With GGA-PBE, we obtain for rock-salt cadmium sulphide a density of 5.767 g/cm³, a mean distance to the nearest neighbour of 2.750 Å, a lattice constant a of 5.500 Å and a mean distance from the Cd site to its 6 nearest neighbours of 2.750 Å. In experiments on it, a = 5.464 Å (powder). In experiments on CdS (P63mc), the density is 4.87 g/cm³.
Calculations on luzonite-type Ga3InP4 (space group P-43m) with PBE+D3 yield a calculated band gap of 1.13 eV.
Calculations on cooperite (platinum(II) sulfide) ((001) biaxial strain, ε = +1.5%) with GGA-PBEsol yield a lowest optical phonon at the zone centre (negative if imaginary) of 107.2 cm⁻¹.
With r²SCAN, we obtain for MgGeP2 (magnesium germanium phosphide) (space group Pna2_1, orthorhombic) a density of 2.979 g/cm³, a mean distance to the nearest neighbour of 2.372 Å, a lattice constant a of 6.743 Å, a lattice constant b of 8.110 Å, a lattice constant c of 6.478 Å and a mean distance from the P site to its 4 nearest neighbours of 2.437 Å. In experiments on MgGeP2 (sphalerite, F-43m), the density is 2.92 g/cm³ (298 K, X-ray).
Calculations on ordered AlP0.75As0.25 (space group Amm2, orthorhombic) with r²SCAN yield a lowest optical phonon at the zone centre (negative if imaginary) of 93.17 cm⁻¹.
Calculations on Te2GeO6 (space group P21/c) (+1% uniaxial strain along [001]) with CHGNet 0.3.0 (machine-learned potential) yield a volume of 15.8 Å³/atom. As measured, unstrained Te2GeO6 (P21/c) has a volume of 14.81 Å³/atom (293 K, diffraction).
Calculations on orthorhombic tridymite (silica) (space group C222_1, orthorhombic) with MACE-MPA-0 (machine-learned potential) yield a volume of 15.8 Å³/atom. Experiment gives SiO2 (C2221) a volume of 15.08 Å³/atom (diffraction).
With r²SCAN+D3(BJ), we obtain for SiC (silicon carbide) (space group P6_3/mmc, hexagonal) a density of states within about 0.2 eV of the Fermi level of 0.082 states/eV per atom and an energy relative to the R3m structure of 815.6 meV/atom.
With PET-MAD-S 1.6 (machine-learned potential), we obtain for ordered Ge0.5SiSn0.5C (space group P3m1, trigonal) ((0001) biaxial strain, ε = +2.4%) an energy relative to the unstrained cell of 12.37 meV/atom and a mean in-plane stress, positive in tension of 5.173 GPa.
Calculations on Ni2NBr (space group P-4m2) (on the lattice of Ni2NCl) with r²SCAN yield a density of states within about 0.2 eV of the Fermi level of 0.627 states/eV per atom and a mean Fermi velocity of 1.956 10⁵ m/s.
Calculations on VNbO5 (space group Pnma, orthorhombic) ((001) biaxial strain, ε = +3.6%) with GGA-PBEsol yield an energy relative to the unstrained cell of 20.15 meV/atom and a mean in-plane stress, positive in tension of 5.629 GPa.
With GGA-PBE, we obtain for BiTiBaNaO6 (space group F-43m, cubic) a lowest optical phonon at the zone centre (negative if imaginary) of -97.74 cm⁻¹.
With DFT-LDA, we obtain for ordered Ge0.125Si0.875 (space group P-43m, cubic) ((001) biaxial strain, ε = -1.2%) a volume of 19.8 Å³/atom.
Calculations on W3Gd2Si4 (space group P2_1/c, monoclinic) with PBE+U yield a volume of 17.1 Å³/atom.
Calculations on MnKAs (space group P4/nmm, tetragonal) with r²SCAN yield a net moment of 0.00 μB/atom.
With PBE+U, we obtain for CoEuGe2 (space group Immm, orthorhombic) a volume of 19.5 Å³/atom.
With WC, we obtain for P-AlTi3C a density of states within about 0.2 eV of the Fermi level of 0.585 states/eV per atom.
With rev-vdW-DF2, we obtain for NbW3Se2Te6 (space group Pm, monoclinic) an energy of formation of -0.29 eV/atom.
With PBE+D3(BJ), we obtain for Mo2ReS5Se (space group P3m1) a lattice constant a of 3.190 Å, a lattice constant c of 17.95 Å, a density of 6.483 g/cm³ and a mean distance to the nearest neighbour of 2.412 Å.
Calculations on AlTaSe4 (space group P-6m2) with PBE+D3(BJ) (remark: doubtful) yield a density of states within about 0.4 eV of the Fermi level of 0.687 states/eV per atom.
Calculations on rock-salt AgCl (space group Fm-3m) (+2.4% biaxial strain in the (111) plane, other dimensions held) with GGA-PBEsol yield a lowest optical phonon at the zone centre (negative if imaginary) of 89.95 cm⁻¹.
With GGA-PBEsol, we obtain for CdFe2O4 (cadmium ferrite) (space group I4_1/amd, tetragonal) ((001) biaxial strain, ε = +1%) a lattice constant a of 6.086 Å, a lattice constant c of 8.809 Å, a density of 5.866 g/cm³, a mean distance to the nearest neighbour of 2.025 Å, a shortest distance from Fe to its first shell of neighbours of 2.004 Å and a longest distance from Fe to its first shell of neighbours of 2.057 Å. When unstrained CdFe2O4 (spinel, Fd-3m) is measured, the density is 5.76 g/cm³ (X-ray density).
With r²SCAN, we obtain for a 2D form of Ge2Sb2S5 (remark: doubtful: it includes the strain energy of another functional's geometry) an energy of formation of -0.21 eV/atom.
With GGA-PBE, we obtain for SnSi5C6 (space group C2, monoclinic) (at a pressure of 10 GPa) a calculated band gap of 1.38 eV.
Calculations on ordered Na0.75Li0.25Br (space group P-43m, cubic) with r²SCAN yield a volume of 31.9 Å³/atom.
With GGA-PBEsol, we obtain for ordered YSc0.5In0.5N2 (space group R3m, rhombohedral) (at a pressure of 8 GPa) a change in volume of -3.968 %.
With GGA-PBEsol, we obtain for ordered PtNiGe0.5Si1.5 (space group Pm, monoclinic) ([010] axis strained uniaxially by +0.5%) a volume of 13.7 Å³/atom.
With WC, we obtain for ordered Mg0.5Zn0.5Se0.5Te0.5 (space group Pmm2, orthorhombic) ((001) biaxial strain, ε = +1.5%) a lowest optical phonon at the zone centre (negative if imaginary) of 53.94 cm⁻¹.
With LAK, we obtain for L12 GaFe3 (space group Pm-3m, cubic) ([001] axis strained uniaxially by -1.6%) a density of states within about 0.2 eV of the Fermi level of 0.471 states/eV per atom, a mean Fermi velocity of 4.159 10⁵ m/s, a spin polarisation near the Fermi level of -25.39 % and a largest spin moment on one atom of 2.699 μB. When unstrained GaFe3 (Fm-3m) is measured, the ordered moment is 1.5 μB (for Fe, 298 K, site A).
Calculations on Hf3Mo3C4Si2 (space group P-3m1) with SevenNet-l3i5 (machine-learned potential) yield an energy of formation of -0.51 eV/atom.
With WC, we obtain for Cd2ScKF8 (space group Cm, monoclinic) (with the lattice vectors of KScZn2F8) a mean electron mass of 0.66 m_e.
Calculations on Ca3NF3 (space group Pm-3m, cubic) with PET-MAD-S 1.6 (machine-learned potential) yield a lowest optical phonon at the zone centre (negative if imaginary) of 144.9 cm⁻¹.